When TaCl4 (C2/m) is measured, the volume is 24.57 Å³/atom (diffraction). When TaCl4 in C2/m is calculated with rev-vdW-DF2, the volume per atom is 24.4 A^3/atom. When C14 Laves phase NbFe2 is calculated with PBE+D3, the volume per atom is 12.5 A^3/atom. Experiment gives GdMnO3 (Pnma) a volume of 11.59 Å³/atom (diffraction). We ran r2SCAN+U on GdMnO3 in Pnma and found that its volume per atom is 11.7 A^3/atom. Experimentally, Cu2CoSnS4 (I-42m) has a volume of 19.63 Å³/atom (diffraction). When Cu2CoSnS4 in I-42m is calculated with PBEsol, the volume per atom is 18.6 A^3/atom. When RbY(TeO3)2 (Pnma) is measured, the volume is 17.90 Å³/atom (298 K, diffraction). When RbY(TeO3)2 in Pnma is calculated with rev-vdW-DF2, the volume per atom is 17.6 A^3/atom. Experiment gives Li2CdGeS4 (Pmn21) a volume of 21.10 Å³/atom (296 K, diffraction). We ran r2SCAN0 on Li2CdGeS4 in Pmn2_1 and found that its volume per atom is 21.1 A^3/atom. In experiments on Ba2MgWO6 (Fm-3m), the volume is 13.32 Å³/atom (diffraction). We ran r2SCAN on double perovskite Ba2MgWO6 in Fm-3m and found that its volume per atom is 13.5 A^3/atom. In the lab, Mg10Si3O14(OH)4 (Pnn2) shows a volume of 8.94 Å³/atom (diffraction). We ran HSE06+D3 on Mg10Si3O14(OH)4 in Pnn2 and found that its volume per atom is 8.6 A^3/atom. As measured, La2O2S (P-3m1) has a volume of 19.70 Å³/atom (diffraction). When hexagonal La2O2S in P-3m1 is calculated with HSEsol, the volume per atom is 19.2 A^3/atom. In experiments on GaCl3 (C2/m), the volume is 29.31 Å³/atom (diffraction). We ran PBEsol on GaCl3 in C2/m and found that its volume per atom is 31.7 A^3/atom. Experimentally, YRh (Pm-3m) has a volume of 19.77 Å³/atom (diffraction). When B2 YRh in Pm-3m is calculated with PBEsol, the volume per atom is 19.4 A^3/atom. In the lab, Cr (Im-3m) shows a volume of 11.99 Å³/atom (diffraction). When Cr in Im-3m is calculated with revPBE+D3, the volume per atom is 11.2 A^3/atom.